First-principles data

With DFT-PBE, we obtain for the titanium selenide TiSe$_2$ (space group No. 137) (cell parameters taken from ZrSe$_2$) (remark: doubtful) a density of states within about 0.2 eV of the Fermi level of 0.297 states/eV per atom.
Calculations on intermetallic NiMn (space group No. 166) with DFT (LDA) yield a density of states within about 0.2 eV of the Fermi level of 1.576 states/eV per atom and a mean Fermi velocity of 2.937 10⁵ m/s.
When NiMnSb (F-43m) is measured, the plasma energy is 4.46 eV (film, 300 K, IR reflectance). When NiMnSb (half-Heusler, F-43m) at ambient pressure is measured, the ordered moment is 3.85 μB (for Mn, spin moment only, XMCD sum rules). Calculations on C1b NiMnSb (at 5 GPa) with DFT-PBEsol yield a density of states within about 0.2 eV of the Fermi level of 0.248 states/eV per atom, a mean Fermi velocity of 7.978 10⁵ m/s, a spin polarisation near the Fermi level of 82.45 %, a largest spin moment on one atom of 3.570 μB, a Drude plasma energy (mean over directions) of 5.354 eV and a resistivity times mean free path, ρλ (mean over directions) of 15.01 10⁻¹⁶ Ω m².
Calculations on intermetallic Pt$_3$Au (space group No. 221) with WC yield a density of states within about 0.2 eV of the Fermi level of 1.026 states/eV per atom and a mean Fermi velocity of 4.095 10⁵ m/s.
With DFT-PBEsol, we obtain for an isolated sheet of iridium oxide IrO$_2$ a density of states within about 0.2 eV of the Fermi level of 0.839 states/eV per atom and a mean in-plane Young's modulus of the sheet of 135.4 N/m.
With DFT (r2SCAN), we obtain for Nb$_4$AsP$_3$ (space group No. 5) (uniaxially strained by +2.4% along [010]) (remark: doubtful) a density of states within about 0.2 eV of the Fermi level of 0.121 states/eV per atom.
Calculations on Fe2P-type Pd$_2$Ge with DFT-PBE yield a density of states within about 0.2 eV of the Fermi level of 0.239 states/eV per atom.
Calculations on Pb$_2$Ge$_3$Si$_3$ (space group No. 8) with DFT-PBEsol (remark: doubtful) yield a density of states within about 0.2 eV of the Fermi level of 0.069 states/eV per atom.
Calculations on SbTaSe$_4$ (space group No. 187) with MS2 yield a density of states within about 0.2 eV of the Fermi level of 0.620 states/eV per atom.
With optB86b-vdW, we obtain for Pd$_3$TeSe$_5$ (space group No. 156) a density of states within about 0.2 eV of the Fermi level of 0.433 states/eV per atom.
Calculations on CSi$_7$ (space group No. 38) (under biaxial strain of +2.4% in the (100) plane) with GFN1-xTB (tight binding) yield a density of states within about 0.2 eV of the Fermi level of 0.136 states/eV per atom, an energy relative to the unstrained cell of 13.19 meV/atom and a mean in-plane stress, positive in tension of 4.515 GPa.
Calculations on Pt2NiCuAl5 (space group P3m1) (at 1.5 GPa) with DFT-PBE yield a density of states within about 0.2 eV of the Fermi level of 0.520 states/eV per atom.
With DFT (r2SCAN), we obtain for Mg2TlZn (space group F-43m) a density of states within about 0.2 eV of the Fermi level of 0.412 states/eV per atom and a mean Fermi velocity of 12.80 10⁵ m/s.
Calculations on Cu$_2$GePSb (space group No. 99) with DFT-PBE yield a density of states within about 0.2 eV of the Fermi level of 0.337 states/eV per atom.
In experiments on HfN (Fm-3m), the shear modulus is 141 GPa (isotropic average), the Young's modulus is 420 GPa (ceramic, 298 K, stoichiometric, porosity unknown), the C11 is 679 GPa (rock salt) and the C12 is 119 GPa (295 K, neutron scattering). Calculations on B1 HfN with TPSS yield a density of states within about 0.2 eV of the Fermi level of 0.306 states/eV per atom, a mean Fermi velocity of 10.85 10⁵ m/s, a shear modulus (Hill average) of 159.2 GPa, a Young's modulus (Hill average) of 401.7 GPa, an elastic constant C11 of 621.2 GPa and an elastic constant C12 of 110.1 GPa.
Calculations on α-AuTi$_3$ with WC yield a density of states within about 0.2 eV of the Fermi level of 1.573 states/eV per atom.
Calculations on an isolated sheet of TeMoO$_6$ with DFT-PBE (remark: doubtful) yield a density of states within about 0.2 eV of the Fermi level of 0.217 states/eV per atom.
Calculations on AsTe (space group No. 225) (under biaxial strain of -0.5% in the (001) plane) with rev-vdW-DF2 yield a density of states within about 0.2 eV of the Fermi level of 0.562 states/eV per atom, a mean Fermi velocity of 14.48 10⁵ m/s, an energy relative to the unstrained cell of 0.684 meV/atom and a mean in-plane stress, positive in tension of -0.813 GPa.
Calculations on ZrTiSi2 (space group Pmmm) (at 9 GPa) with LAK yield a density of states within about 0.2 eV of the Fermi level of 0.427 states/eV per atom and a mean Fermi velocity of 5.709 10⁵ m/s.
With DFT-PBEsol, we obtain for the cobalt silicide CoSi$_2$ (space group No. 139) (at 4 GPa) a density of states within about 0.2 eV of the Fermi level of 0.339 states/eV per atom, a mean Fermi velocity of 5.985 10⁵ m/s and an enthalpy relative to the P-3m1 structure of 56.81 meV/atom.
With DFT-PBEsol, we obtain for the hafnium titanium nitride Hf$_2$Ti$_3$N$_5$ (space group No. 166) (uniaxial ε_[0001] = +2.4%, ε$_⊥$ = 0) a density of states within about 0.2 eV of the Fermi level of 0.388 states/eV per atom, an energy relative to the unstrained cell of 8.491 meV/atom and a uniaxial stress, positive in tension of 11.14 GPa.
With DFT (LDA), we obtain for the gold gallium telluride AuGaTe$_2$ (space group No. 156) (under biaxial strain of +2% in the (0001) plane) a density of states within about 0.2 eV of the Fermi level of 0.337 states/eV per atom, an energy relative to the unstrained cell of 6.722 meV/atom and a mean in-plane stress, positive in tension of 1.912 GPa.
With PBE+D3, we obtain for SrCd2S3 (space group Cmmm) a density of states within about 0.2 eV of the Fermi level of 0.115 states/eV per atom.
With DFT-PBE, we obtain for the hafnium tantalum niobium carbide HfTaNb$_2$C$_4$ (space group No. 65) (at 1.5 GPa) a density of states within about 0.2 eV of the Fermi level of 0.330 states/eV per atom.